Calculated properties

Within DFT (PBEsol), Ru3Ni (Immm, #71) is found to have a density of states within about 0.2 eV of the Fermi energy of 1.119 states/eV per atom and a ⟨vF⟩ of 3.434 10⁵ m/s.
Al4P3As (Cm) (-1.2% uniaxial strain along [010]) was studied in DFT (PBE), where its average electron effective mass equals 0.33 m_e.
Within PBE+D3(BJ), MgLiSn (F-43m, #216) is found to have a mean atomic volume of 21.6 Å³/atom.
matlockite-type bismuth oxide iodide was studied in PBE+D3(BJ), where its direction-averaged hole mass mh (harmonic mean) equals 0.618 m_e.
Within MACE-MPA-0 (machine-learned potential), W2NbGeSi5 (Cm, #8) is found to have a polycrystalline shear modulus in the Voigt-Reuss-Hill approximation of 157.4 GPa, a Hill Young's modulus EH of 387.1 GPa, a Poisson's ratio (Voigt–Reuss–Hill average) of 0.229, a polycrystalline longitudinal elastic wave velocity vl of 7.129 km s⁻¹, a polycrystalline transverse sound velocity of 4.225 km s⁻¹ and a Debye characteristic temperature from elastic data of 576.8 K.
Within PBE+U, BaV3O6 (R3m) is found to have a length of lattice vector a of 11.68 Å and a lattice parameter c of 2.914 Å.
Within DFT (PBE), ZrGa2-type TiAl2 is found to have a softest optical mode frequency at q = 0 (negative if unstable) of 213.0 1/cm.
Na2BiSbO6 (R3, #146) was studied in DFT (PBEsol), where its average electron effective mass equals 0.68 m_e.
Within PET-OMat-S (machine-learned potential), PtPd2Ni (Pmm2) is found to have a softest optical mode frequency at q = 0 (negative if unstable) of 82.15 1/cm.
InAlO3 (R32) (+2.25% uniaxial strain along [0001]) was studied in r2SCAN meta-GGA (remark: doubtful), where its direction-averaged hole mass mh (harmonic mean) equals 1.716 m_e.
Within rev-vdW-DF2, Sc2Ge2Te5 (P-3m1, #164) (uniaxial [11-20] strain of +1%) is found to have a mean atomic volume of 28.7 Å³/atom.
fluorite-type Al2Cu was studied in MACE-MPA-0 (machine-learned potential), where its ΔEf equals -0.18 eV atom⁻¹. As measured, Al2Cu (I4/mcm) has a formation enthalpy of -9.75 kcal/mol, or -0.141 eV/atom (298 K).
Within PBE+U, Ni2InAlO5 (P6_3/mmc, #194) is found to have a largest local magnetic moment (spin contribution) of 1.700 Bohr magnetons.
GeC (germanium carbide) (R-3m, #166) was studied in PET-OMAD-S (machine-learned potential), where its softest optical mode frequency at q = 0 (negative if unstable) equals 137.4 1/cm.
Within DFT (PBEsol), CdMnO2 (P3m1, #156) is found to have a magnetization M of 1.23 μ_B/atom.
ordered W0.75Mo0.25STe (P3m1, #156) (under biaxial strain of +1% in the (0001) plane) was studied in DFT (PBE), where its calculated electronic band gap equals 0.00 eV.
ordered Si0.5Ge0.5 (Pmma, #51) (under biaxial strain of +2.4% in the (100) plane) was studied in DFT (PBEsol), where its longest Ge–X distance (X = first-shell neighbor) equals 2.461 Å and its relative change in the (100) interplanar spacing equals -1.035 %.
Within DFT (PBEsol), ZnTe (zinc telluride) (P6_3mc, #186) is found to have a softest optical mode frequency at q = 0 (negative if unstable) of 38.69 1/cm.
MoCrC2Se2 (P2/m, #10) was studied in PET-OMat-S (machine-learned potential), where its ΔEf equals 0.60 eV atom⁻¹.
Within DFT (PBE), Nb6BiSb (Pm-3) (-1% biaxial strain in the (001) plane) (remark: doubtful) is found to have a density of states within about 0.2 eV of the Fermi energy of 0.443 states/eV per atom.
ferroelectric sodium nitrite ([001], [100] shear strain component = +1.5%) was studied in HSE06@PBE, where its calculated electronic band gap equals 4.40 eV. In experiments on unstrained NaNO2 (Imm2), the optical gap is 3.22 eV (77 K, optical absorption onset).
Within DFT (PBEsol), κ-Co3AlC (Pm-3m, #221) ([110], [001] shear strain component = +1.5%) is found to have a strain energy per atom of 0.691 meV per atom and a τ of 1.475 GPa.
Within DFT (PBEsol), ordered CsIn0.5Al0.5H3 (Fm-3m, #225) is found to have a length of lattice vector a of 8.645 Å, a calculated density of 4.252 g cm⁻³ and a mean NN distance of 2.125 Å.
SnSi11 (Cm) was studied in GFN1-xTB (tight binding), where its calculated lowest direct band-gap energy E_dir equals 0.483 eV.